Simulation summary

HSE06@PBE run on Ga5P2As3 (Imm2), +1% uniaxial strain along [010] finished: calculated band gap = 1.74 eV; vs measured: unstrained GaAs0.6P0.4 (alloy, F-43m): band gap 1.91 eV (300 K)
GGA-PBEsol run on S3SnZn2 (P-3m1) finished: wavenumber of the lowest-lying optical phonon at the Brillouin zone centre (negative if imaginary) = 51.88 1/cm